Computed values

When tetragonal Co3FeMn4 (P4/mmm, no. 123) is calculated with DFT-PBEsol, the lowest optical phonon at the zone centre (negative if imaginary) is 122.9 cm⁻¹.
We ran DFT-HSE06 on cubic MgY (Pm-3m, no. 221) (with the lattice vectors of MgLa) (remark: doubtful) and found that its Poisson's ratio (Hill average) is 0.181.
We ran DFT-HSE06 on orthorhombic IrRu5TaTi (Pmm2, no. 25) and found that its volume is 14 Å³ per atom.
We ran DFT-HSE06 on Sr2CaPBi (P4/mmm) (at 3 GPa) and found that its calculated smallest direct gap is 0.454 eV.
When orthorhombic AgLi2S2Se2Ta (Fmm2, no. 42) is calculated with r2SCAN0, the calculated band gap is 3.2 eV.
We ran DFT-r2SCAN on cubic Cu7Hg (Fm-3m, no. 225) and found that its Poisson's ratio (Hill average) is 0.385, its longitudinal speed of sound in a polycrystal is 4.311 km/s, its transverse speed of sound in a polycrystal is 1.867 km/s and its elastic Debye temperature is 268.8 K.
We ran DFT-HSE06 on rhombohedral LaO6Pb2Ta (R-3, no. 148) and found that its calculated band gap is 4.0 eV.
When NbIrAgAl (P42/mmc) is calculated with PET-OMat-S (machine-learned potential) (remark: without LO-TO splitting), the highest zone-center phonon frequency is 323 cm⁻¹.
We ran HSE12s on monoclinic NiTa2W3 (C2, no. 5) (P = 8 GPa) and found that its volume is 15 Å³ per atom.
When monoclinic PtSe3TeV (Cm, no. 8) is calculated with MS-PBEl, the density of states within about 0.2 eV of the Fermi level is 0.186 states/eV per atom, the spin polarisation near the Fermi level is 10.84 % and the largest spin moment on one atom is 1.327 μB.
We ran DFT-r2SCAN on tetragonal AgAlGaPd5 (I4mm, no. 107) and found that its formation energy is -0.5 eV per atom.
We ran DFT-r2SCAN on trigonal Al2N2NbV3 (P3m1, no. 156) (+3% equibiaxial strain in (11-20), other strain components zero) and found that its density of states within about 0.2 eV of the Fermi level is 0.629 states/eV per atom and its mean in-plane stress, positive in tension is 12.46 GPa.
We ran rev-vdW-DF2 on Hf5Se9Te (P3m1) (-1% biaxial strain in the (0001) plane) and found that its density of states within about 0.4 eV of the Fermi level is 0.167 states/eV per atom, its energy relative to the unstrained cell is 1.986 meV/atom and its mean in-plane stress, positive in tension is -1.267 GPa.
When CaN6 (P21/m) is calculated with DFT-PBEsol, the mean electron effective mass is 1.42 electron masses.
When trigonal GaIn2SSe2 (P3m1, no. 156) is calculated with r2SCAN+D3(BJ), the hole mass (harmonic mean over directions) is 0.294 m_e.
We ran DFT-r2SCAN on tetragonal Cu3GePd4 (I4/mmm, no. 139) (+2.4% equibiaxial strain in (001), other strain components zero) and found that its density of states within about 0.2 eV of the Fermi level is 0.320 states/eV per atom and its mean in-plane stress, positive in tension is 7.752 GPa.
In the lab, unstrained CdO (Fm-3m) shows a volume of 12.95 Å³/atom (diffraction). When CdO (Fm-3m) (+0.75% uniaxial strain along [001]) is calculated with DFT-r2SCAN, the volume is 13 Å³ per atom.
We ran MS0 on orthorhombic Co2RuSi3Ti3 (Amm2, no. 38) (remark: doubtful: the average over energy may be far from the value at the Fermi level itself, and can even change the other way) and found that its density of states within about 0.2 eV of the Fermi level is 0.519 states/eV per atom.
In experiments on CuGaSeTe (I-42d), the band gap is 1.4 eV (film, optical transmittance and reflectance). When rhombohedral CuGaSeTe (R3m, no. 160) is calculated with HSE12, the calculated band gap is 0.0 eV.
We ran DFT (LDA) on orthorhombic CuIr3Zn4 (Pmmm, no. 47) (remark: doubtful: it includes the strain energy of another functional's geometry) and found that its energy relative to the I4/mmm order is -4.455 meV/atom.
We ran DFT-PBEsol on tetragonal Cd5OTe4 (I-4m2, no. 119) and found that its mean electron effective mass is 0.04 electron masses.
We ran SCAN on rhombohedral Bi2O6PbSr (R3, no. 146) (with the lattice vectors of SrBi2TiO6) (remark: doubtful) and found that its mean electron effective mass is 3.38 electron masses.
When rhombohedral Br6K2Pd (R-3, no. 148) is calculated with r2SCAN+D3(BJ), the formation energy is -1.3 eV per atom.
When tetragonal Ba2GaMg4Sn3 (P-4m2, no. 115) (+1.5% strain applied along the [001] axis) is calculated with DFT-PBEsol, the calculated band gap is 0.0 eV.
We ran SevenNet-0 (machine-learned potential) on rhombohedral Pb4S2SeTe (R-3m, no. 166) (R-3m-ordered, unlike-pair fraction 20%) and found that its bulk modulus is 43 GPa.
We ran DFT-HSE06 on hexagonal PoZr (P6_3/mmc, no. 194) (+1.5% strain along [1-100], no Poisson relaxation) (remark: doubtful) and found that its mean Fermi velocity is 4.108 10⁵ m/s.
We ran DFT-PBEsol on tetragonal GaInNa2Te4 (I-42m, no. 121) and found that its density is 4.319 g/cm³, its mean distance to the nearest neighbour is 2.754 Å, its lattice constant a is 6.178 Å, its lattice constant c is 14.93 Å and its mean distance from the Na site to its 4 nearest neighbours is 3.043 Å.
When unstrained GePdTi (P-62m) is measured, the volume is 15.52 Å³/atom (293 K, diffraction). When hexagonal GePdTi (P-62m, no. 189) (+2.4% strain applied along the [0001] axis) is calculated with HSE12s, the volume is 15 Å³ per atom.
When W6NiGa (Pm-3) (+3.6% biaxial strain in the (110) plane) is calculated with DFT-r2SCAN, the volume is 16 Å³ per atom.
We ran MACE-MPA-0 (machine-learned potential) on orthorhombic InLi2S4Sc (P222_1, no. 17) and found that its shear modulus (Hill average) is 14.88 GPa, its Young's modulus (Hill average) is 39.09 GPa, its Poisson's ratio (Hill average) is 0.314, its longitudinal speed of sound in a polycrystal is 4.535 km/s, its transverse speed of sound in a polycrystal is 2.362 km/s and its elastic Debye temperature is 274.7 K.
We ran LAK on tetragonal Mo3RuV4 (P4/mmm, no. 123) and found that its density of states within about 0.2 eV of the Fermi level is 0.533 states/eV per atom.
When triclinic C14H30Cl2N4O8 (P1, no. 1) is calculated with rVV10 (remark: without LO-TO splitting), the highest zone-center phonon frequency is 3349 cm⁻¹.